[r2SCAN+rVV10] TaNbP2 (space group Cm), neutral V_P (site 6 of 6), supercell of 36 atoms: mean density of states in a window of roughly ±0.4 eV centred on EF = 0.283 states/eV per atom
[r2SCAN] palladium diselenide (PdSe2) (space group Pa-3), Cu_Pd, 1/8 substitution: mean density of states in a window of roughly ±0.4 eV centred on EF = 0.543 states/eV per atom
[rSCAN] LiPd (space group P-6m2): mean density of states in a window of roughly ±0.4 eV centred on EF = 0.297 states/eV per atom
[PBEsol] ThCr2Si2 (space group I4/mmm), Ta_Th, 1/5 substitution: mean density of states in a window of roughly ±0.4 eV centred on EF = 0.836 states/eV per atom, net spin magnetisation per cell = 0.000 Bohr magnetons, maximum atom-resolved spin moment = 1.844 Bohr magnetons
[r2SCAN+rVV10] fcc elemental silver, Sn_Ag, 1/27 substitution (remark: doubtful): mean density of states in a window of roughly ±0.4 eV centred on EF = 0.231 states/eV per atom
[r2SCAN] SnWS2TeSe (space group P3m1): mean density of states in a window of roughly ±0.4 eV centred on EF = 0.186 states/eV per atom
[PBEsol] triiron aluminide (Fe3Al) (space group Fm-3m), Zn_Al, 1/8 substitution (remark: doubtful: the average over energy may be far from the value at the Fermi level itself, and can even change the other way): mean density of states in a window of roughly ±0.4 eV centred on EF = 1.049 states/eV per atom, degree of spin polarisation around EF = -21.72 %
[PBEsol] monoclinic Cr5Te8: mean density of states in a window of roughly ±0.4 eV centred on EF = 0.419 states/eV per atom, degree of spin polarisation around EF = 61.16 %, maximum atom-resolved spin moment = 2.901 Bohr magnetons
[r2SCAN] Be2GaTi3 (space group P-3m1): mean density of states in a window of roughly ±0.4 eV centred on EF = 0.620 states/eV per atom
[PBE] inverse perovskite Sc3AlC: mean density of states in a window of roughly ±0.4 eV centred on EF = 0.354 states/eV per atom
[RPBE] TaNb5N6 (space group P-6) (remark: doubtful): mean density of states in a window of roughly ±0.4 eV centred on EF = 0.143 states/eV per atom
[PBE] fcc cobalt metal: mean density of states in a window of roughly ±0.4 eV centred on EF = 1.092 states/eV per atom, degree of spin polarisation around EF = -73.21 %, maximum atom-resolved spin moment = 1.732 Bohr magnetons, polarization-averaged intraband plasma energy = 7.558 eV, product of resistivity and electron mean free path, averaged over directions = 4.586 10⁻¹⁶ Ω m² [experiment: Co (P63/mmc): plasma energy 3.97 eV (Drude fit by eye to infrared optical constants), product of resistivity and mean free path 12.2 10⁻¹⁶ Ω m² (film, by Fuchs' model, Fuchs-Sondheimer fit of resistivity against thickness); Co (cubic close-packed (fcc), nanocrystalline, Fm-3m): ordered moment 1.8 μB (film, 21.6 nm, for Co, 300 K, SQUID magnetometry)]